Simulation summary

tetragonal W12Si23Bi4As in P4/nmm, tetragonal
functional: DFT (r2SCAN)
heat of formation: -0.25 eV per atom

Bi3(TeO6)(BO3) in P63
functional: hybrid DFT (HSE06)
heat of formation: -1.41 eV per atom

tetragonal Ag2CuAsS4 in I-4, tetragonal
functional: hybrid DFT (HSE06)
heat of formation: -0.21 eV per atom

YBe2(BO3)2(OH)·H2O in P1
functional: r2SCAN+rVV10
heat of formation: -2.52 eV per atom

pyrochlore cadmium pyroniobate
functional: DFT (r2SCAN)
heat of formation: -2.35 eV per atom

tetragonal FeB2O4 in I-4, tetragonal
functional: r2SCAN+U
heat of formation: -2.30 eV per atom

tetragonal BeZnP4 in P4_1, tetragonal
functional: r2SCANh
heat of formation: -0.35 eV per atom

hexagonal ThP (thorium monophosphide) in P6_3/mmc, hexagonal, spin polarization neglected
functional: DFT (r2SCAN)
heat of formation: -1.48 eV per atom
expt.: ThP (Fm-3m): formation enthalpy = -83.2 kcal/mol (single crystal, 298 K)

monoclinic Li5TaO5 in C2/m, monoclinic
functional: DFT (r2SCAN)
heat of formation: -2.53 eV per atom

tetragonal CaCoGa2Al4 in P4/mmm, tetragonal
functional: DFT (r2SCAN)
heat of formation: -0.39 eV per atom

monoclinic V2Mo3O14 in P2/c, monoclinic
functional: r2SCAN+U
heat of formation: -2.01 eV per atom

CaCo2B6 in Immm
functional: DFT (r2SCAN)
heat of formation: -0.35 eV per atom

CsNdW2O8 in C2/c
functional: DFT (r2SCAN)
heat of formation: -2.74 eV per atom

rhombohedral TlBiTe2 (thallium bismuth telluride) in R3m, rhombohedral
functional: DFT (r2SCAN)
heat of formation: -0.34 eV per atom

Pd4Cu2AgH3 in I4mm
functional: r2SCAN+rVV10
heat of formation: -0.07 eV per atom

tetragonal IrZn2 in I4/mmm, tetragonal
functional: DFT (r2SCAN)
heat of formation: -0.23 eV per atom

hexagonal Mg2NbS2F3 in P-6m2, hexagonal
functional: DFT (r2SCAN)
heat of formation: -2.65 eV per atom

Mo2N in Cmcm
functional: DFT (r2SCAN)
heat of formation: -0.35 eV per atom
expt.: Mo2N (phase not stated): formation enthalpy = -19.5 kcal/mol (298.15 K, combustion calorimetry)

monoclinic K3AgAl4O8 in P2_1/c, monoclinic
functional: r2SCAN+rVV10
heat of formation: -2.66 eV per atom

Cu2NiGeO4 in P2/m
functional: r2SCAN+U
heat of formation: -1.28 eV per atom

orthorhombic LiNiO2 (lithium nickel oxide) in Pmmn, orthorhombic
functional: r2SCAN+U
heat of formation: -1.50 eV per atom
expt.: LiNiO2 (R-3m): formation enthalpy = -593.2 kJ/mol, or -1.537 eV/atom (powder, 298 K, high-temperature oxide melt drop solution calorimetry)

rhombohedral Hf2N (dihafnium nitride) in R-3m, rhombohedral
functional: rev-vdW-DF2
heat of formation: -1.26 eV per atom

AlHf6N4 in R-3m
functional: DFT (PBEsol)
heat of formation: -1.45 eV per atom

monoclinic Ti10SiO22 in C2, monoclinic
functional: r2SCANh
heat of formation: -3.30 eV per atom

BeAlSnP3 in Imm2
functional: DFT (r2SCAN)
heat of formation: -0.39 eV per atom

monoclinic Be3V2O8 (beryllium orthovanadate) in C2, monoclinic
functional: DFT (r2SCAN)
heat of formation: -2.62 eV per atom

cubic MoC (molybdenum monocarbide) in Pm-3m, cubic
functional: DFT (r2SCAN)
heat of formation: 0.72 eV per atom
expt.: MoC (phase not stated): formation enthalpy = -2 kcal/mol (298 K)

hexagonal Ag2Sc4O7 in P6_3/mmc, hexagonal
functional: r2SCAN+rVV10
heat of formation: -2.98 eV per atom

AgNiCoO4 in Pnma
functional: DFT (r2SCAN)
heat of formation: -0.88 eV per atom

monoclinic Li6Sn4S5 in C2/m, monoclinic
functional: r2SCAN+rVV10
heat of formation: -0.98 eV per atom

Mn4FeS5 in C2/m
functional: DFT (r2SCAN)
heat of formation: -0.89 eV per atom

tetragonal SiTe4 in P-4, tetragonal
functional: r2SCAN+rVV10
heat of formation: 0.06 eV per atom